Calculated properties

DFT-LDA run on InGaS2 [Ima2] finished: average volume per atom = 22 Å³ per atom
PBEsol+D3(BJ) run on In5AlP2As4 [R3] finished: average volume per atom = 25 Å³ per atom
DFT (PBEsol) run on Ba2AuO2I [R-3m] finished: average volume per atom = 28 Å³ per atom
r2SCAN meta-GGA run on Sn3SbO4F3 [R3] finished: average volume per atom = 18 Å³ per atom
MS1 run on GaAl2N2P [I-4m2] finished: average volume per atom = 14 Å³ per atom
DFT (PBEsol) run on SrCaSc2Sb2O2 [Pmm2] finished: average volume per atom = 24 Å³ per atom
r2SCAN meta-GGA run on stannite-type Cu2CdSnTe4, +1.5% uniaxial deformation along [100] finished: average volume per atom = 30 Å³ per atom
r2SCAN meta-GGA run on CoPt2 [Immm] finished: average volume per atom = 14 Å³ per atom
DFT (PBEsol) run on MgB2Se3S [Cm] finished: average volume per atom = 19 Å³ per atom
r2SCAN meta-GGA run on TiTaCr4 [F-43m] finished: average volume per atom = 13 Å³ per atom
HISS run on MnCo3Ni [Cm] (remark: doubtful: the cell isn't fully relaxed) finished: average volume per atom = 13 Å³ per atom
r2SCAN+D3(BJ) run on NbV3S10 [Pm] finished: average volume per atom = 21 Å³ per atom
optPBE-vdW run on Ta2Rh2In [I4/mmm] finished: average volume per atom = 17 Å³ per atom
rVV10 run on TiPt2Se6 [P-3m1], under 4 GPa finished: average volume per atom = 21 Å³ per atom
r2SCAN+D3(BJ) run on Ti3Pd2Zn [P4mm] finished: average volume per atom = 15 Å³ per atom
PET-MAD-S 1.6 (machine-learned potential) run on InAl3Sb4 [R3m] finished: average volume per atom = 31 Å³ per atom
r2SCAN meta-GGA run on silver indium telluride [R-3m] finished: average volume per atom = 27 Å³ per atom [measured: AgInTe2 (I-42d): volume = 33.02 Å³/atom (diffraction)]
MACE-MPA-0 (machine-learned potential) run on Hg4SeTe3 [P3m1] finished: average volume per atom = 36 Å³ per atom
r2SCAN meta-GGA run on Al2WO6 [P-31m] finished: average volume per atom = 9 Å³ per atom
DFT (PBEsol) run on Zr4CN3 [P-3m1] finished: average volume per atom = 12 Å³ per atom
DFT (PBEsol) run on Ra2YBiO6 [C2/m] finished: average volume per atom = 16 Å³ per atom
r2SCAN+D3(BJ) run on zirconium disulfide [R-3m] finished: average volume per atom = 23 Å³ per atom
r2SCAN meta-GGA run on YIr3B2 [P6/mmm] finished: average volume per atom = 13 Å³ per atom [measured: YIr3B2 (C2/m): volume = 13.18 Å³/atom (diffraction)]
BLYP run on Ag3PS4 [P-43m] finished: average volume per atom = 25 Å³ per atom [measured: Ag3PS4 (Pmn21): volume = 21.32 Å³/atom (diffraction)]